Computed values

We ran PBE+D3 on rock-salt NaI (-4.5% [111] uniaxial strain, lateral dimensions fixed) and found that its lowest zone-center optical phonon frequency (negative if imaginary) is 134.8 cm^-1.

We ran PBEsol on NaCuO (P4/mmm) and found that its mean atomic volume is 14.0 A^3/atom. Measurements on NaCuO (I4/m) find a volume of 15.31 Å³/atom (diffraction).

We ran PBEsol on elpasolite Cs2LiLaCl6 (shear strain of +2.25% between the [001] and [110] directions) (remark: doubtful) and found that its hole eff. mass (directional harmonic avg.) is 1.770 mₑ.

We ran PBEsol on Pd2AgLi (Fm-3m) (using the Pd2AgCu cell parameters) and found that its lowest zone-center optical phonon frequency (negative if imaginary) is 134.7 cm^-1.

We ran PET-OMat-S (machine-learned potential) on GeSiO4 (P321) (+1% equibiaxial strain in (0001)) and found that its energy relative to the unstrained structure is 0.701 meV/atom and its mean in-plane stress σ_∥ (positive = tensile) is 0.659 GPa.

When WReS4 (P-6m2) (at 1 GPa) is calculated with rev-vdW-DF2, the relative volume change is -2.240 %.

We ran HSE06@PBE on rock-salt TlBr (+2.4% [001] uniaxial strain, lateral dimensions fixed) and found that its calculated min. direct gap is 2.603 eV. As measured, unstrained TlBr (Pm-3m) has a smallest direct gap of 3.05 eV (optical).

We ran PBEsol on SnTi3O8 (Cmmm) and found that its density is 4.990 g/cm^3, its average nearest-neighbor distance is 1.959 Å, its lattice parameter along the a axis is 6.562 Å, its b-axis lattice constant is 6.567 Å, its unit cell dimension c is 6.029 Å and its average nearest-neighbor distance at the 6-coordinate Sn site is 2.059 Å.

We ran revTPSS on W3Hf2Si10 (C2/m) (using the W3Mo2Si10 cell parameters) and found that its density of states within about 0.4 eV of the Fermi energy is 0.256 states/eV per atom.

When NbMn (R-3m) (+4.5% shear strain between [1-100] and [0001]) is calculated with LDA, the density of states within about 0.2 eV of the Fermi energy is 0.944 states/eV per atom, the average electron speed at the Fermi level is 4.761 10⁵ m/s, the energy relative to the unstrained structure is 1.362 meV/atom and the σ_shear is 0.693 GPa.

When WSiC2 (P3m1) (P3m1 order with 38% unlike pairs) is calculated with TPSS, the density of states within about 0.4 eV of the Fermi energy is 0.377 states/eV per atom.

We ran PBEsol on a sheet of GeSnSe4 and found that its ionization energy is 5.84 eV.

We ran PBEsol on SrVBi2 (I4/mmm) and found that its lattice parameter along the a axis is 4.546 Å, its unit cell dimension c is 22.42 Å, its density is 7.979 g/cm^3, its average nearest-neighbor distance is 3.076 Å, its shortest Bi–neighbor distance in the first coordination shell is 2.810 Å and its largest Bi–ligand distance in the first coordination shell is 3.487 Å.

We ran PBE on LiCuCl2 (P4/mmm) and found that its lowest zone-center optical phonon frequency (negative if imaginary) is 14.41 cm^-1.

When ScPO4 (I-4) is calculated with PBEsol, the bulk elastic modulus is 58 GPa.

When ScAuGe (P63mc) is calculated with PET-MAD-S 1.6 (machine-learned potential), the formation enthalpy is -0.78 eV per atom.

We ran GFN1-xTB (tight binding) on Si3Ge5 (Cm) (+0.5% biaxial strain in the (001) plane) and found that its energy relative to the unstrained structure is 0.456 meV/atom and its mean in-plane stress σ_∥ (positive = tensile) is 0.626 GPa.

When a sheet of Fe2AsI is calculated with PW91, the density of states within about 0.2 eV of the Fermi energy is 0.699 states/eV per atom, the spin polarization near E_F is 16.68 % and the largest on-site spin moment is 2.296 μ_B.

When W2Mo2S7Se (Pm) is calculated with PBE+D3(BJ), the conduction-band effective mass is 0.63 mₑ.

When In3P2As (P3m1) is calculated with HSE06@PBE, the calculated min. direct gap is 0.870 eV.

When HgZnSeTe (R3m) is calculated with LDA (remark: without LO-TO splitting), the maximum zone-center phonon frequency (no LO-TO splitting) is 217 cm^-1.

When PrHoNi2P4 (Immm) is calculated with PBE, the mean atomic volume is 17.2 A^3/atom.

When W2Ru3 (R-3m) is calculated with PET-OMat-S (machine-learned potential), the formation enthalpy is 0.16 eV per atom.

We ran PBE on CrSb2 (Pnn2) (-2.4% uniaxial strain along [010]) and found that its magnetic moment is 0.00 Bohr magnetons per atom. Measurements on unstrained CrSb2 (I4/mcm) find a saturation moment per atom of 0.4 μB (saturation moment).

When InS (P63/mmc) is calculated with r²SCAN+rVV10+SOC, the hole eff. mass (directional harmonic avg.) is 0.337 mₑ, the arithmetic mean of the Voigt and Reuss shear moduli is 17.24 GPa, the Hill-averaged Young's modulus is 43.77 GPa, the elastic tensor component C11 is 81.64 GPa and the elastic tensor component C12 is 28.65 GPa.

We ran PBEsol on BC2N (P2221) (-2.4% equibiaxial strain in (010)) and found that its lattice parameter along the a axis is 3.496 Å, its b-axis lattice constant is 3.661 Å, its unit cell dimension c is 3.501 Å, its density is 3.620 g/cm^3, its average nearest-neighbor distance is 1.526 Å and its shortest N–neighbor distance in the first coordination shell is 1.524 Å.

When HgZnTe2 (P3m1) (using the CdZnTe2 cell parameters) is calculated with PBE, the lowest zone-center optical phonon frequency (negative if imaginary) is 24.97 cm^-1.

We ran HSE06@PBE on InGa7Se4S4 (Cm) and found that its calculated band gap is 1.84 eV.

We ran PBEsol on ScCdSi (P-6m2) and found that its formation enthalpy is -0.35 eV per atom.

When Sr2HfSnO6 (P4/mmm) (P4mm before relaxation) is calculated with PBE (remark: doubtful: it includes the strain energy of another functional's geometry), the formation enthalpy is -2.74 eV per atom.

We ran HSEsol on CdV2O6 (Fm-3m) (under 20 GPa pressure) and found that its calculated min. direct gap is 0.986 eV.

When Ta2Nb3C2N3 (Amm2) is calculated with r2SCAN, the density of states within about 0.2 eV of the Fermi energy is 0.486 states/eV per atom.